hexagonal MoP, (11-20) biaxial strain, ε = -2% | r²SCAN+rVV10 | volume: 14.0 Å³/atom [measured: unstrained MoP (P-6m2): volume 14.35 Å³/atom (diffraction)]
SrAuO2 in C2/m | PET-OMAD-S (machine-learned potential) | volume: 15.4 Å³/atom
ScGaAl2N4 in Cmmm, [100] axis strained uniaxially by -0.75% | r2SCAN | volume: 9.3 Å³/atom
Cs2HgGeSe4 in I-42m, -1.2% uniaxial strain along [110] | LDA | volume: 29.7 Å³/atom
Lu4HfZrN6 in C2/m | SevenNet-l3i5 (machine-learned potential) | volume: 12.8 Å³/atom
Cd3HgZn2Te6 in P3m1 | CAM-B3LYP | volume: 33.3 Å³/atom
ZrMoTi2Si4 in Pm | AM05 | volume: 15.0 Å³/atom
Sr2PdPtH8 in C2/m | r2SCAN | volume: 12.3 Å³/atom
In3Al3Sb2As4 in P3m1 | PET-OMAD-S+D3(BJ) (machine-learned potential) | volume: 26.7 Å³/atom
Sn4PbGeSi2 in Cm, +3% biaxial strain in the (001) plane | LDA | volume: 29.1 Å³/atom
KTlBa2Br6 in R3 | WC | volume: 41.3 Å³/atom
InSb3Se3Te3 in Pm | r²SCAN+rVV10+SOC | volume: 29.7 Å³/atom
TiTaAlC in P-6m2 | PBEsol | volume: 13.8 Å³/atom
CaAs2 in Cmcm | SevenNet-0 (machine-learned potential) (remark: doubtful: it relaxed to a cell whose proportions differ from the given one's by over 8%) | volume: 23.1 Å³/atom
Pd2AuSn in Fm-3m | PBEsol | volume: 16.5 Å³/atom
LaAgMo2O8 in I-4, at 10 gigapascals | r2SCAN | volume: 12.6 Å³/atom
Hg3BeSeTe3 in Pmm2 | PBEsol | volume: 29.5 Å³/atom
KTlCu4Nb2S8 in Pm | r2SCAN | volume: 23.5 Å³/atom
NbIrCuAl in F-43m | PET-OMAD-S (machine-learned potential) | volume: 14.5 Å³/atom
Y2Cu2Zn in Immm | PBEsol | volume: 18.9 Å³/atom
β-Cu2HgI4 in I-42m | GFN1-xTB (tight binding) | volume: 33.5 Å³/atom [measured: volume 32.45 Å³/atom (diffraction)]
MgCdTe2 in P-4m2, (001) biaxial strain, ε = +1.5% | r2SCAN | volume: 34.8 Å³/atom
RuZn2Pd in Cmmm | PET-MAD-S 1.6 (machine-learned potential) | volume: 13.6 Å³/atom
B5N3P2 in Imm2 | PBEsol | volume: 7.9 Å³/atom
Na3In2GaO6 in P-31m, [0001] axis strained uniaxially by +1% | r2SCAN | volume: 12.0 Å³/atom
PdPtAgGa in I4/mmm, (001) biaxial strain, ε = -2% | PBEsol | volume: 14.8 Å³/atom
MgSn in P-6m2 | r2SCAN | volume: 24.1 Å³/atom
Ir2Pd3 in C2/m | PBEsol | volume: 14.3 Å³/atom
SrCaO2 in I41/amd | rigid-ion Morse (force field) | volume: 15.3 Å³/atom
MgCd2ZnTe4 in R3m | HSE06 | volume: 33.3 Å³/atom
Au2Cu in P-1 | LDA | volume: 14.9 Å³/atom
CoPt2 in C2/m | MACE-MPA-0 (machine-learned potential) | volume: 14.3 Å³/atom